Computed values

hexagonal Be1 Nb1 Rh1 (P-62m, hexagonal) by DFT (r2SCAN) → calculated band gap 0.00 eV
orthorhombic Cs2 O2 (Immm, orthorhombic) by hybrid DFT (HSE06) → calculated band gap 3.23 eV
cubic Co7 Si6 Ta4 (Im-3m, cubic) by DFT (PBE) → calculated band gap 0.00 eV
tetragonal Bi2 Cs2 Sn1 (P4_2/mcm, tetragonal) by hybrid DFT (HSE06) → calculated band gap 0.70 eV
rhombohedral BiI3 by an optimally tuned hybrid with spin-orbit coupling → calculated band gap 2.25 eV [measured: optical gap 1.68 eV (UV-Vis)]
trigonal Au2 Cs3 N3 (P-3m1, trigonal) by hybrid DFT (HSE06) → calculated band gap 2.68 eV
orthorhombic Cs4 S3 Sr1 (Cmc2_1, orthorhombic) by hybrid DFT (HSE06) → calculated band gap 3.13 eV
hexagonal As3 Ca1 Rh6 Sb1 (P-6m2, hexagonal) by DFT (PBEsol) → calculated band gap 0.00 eV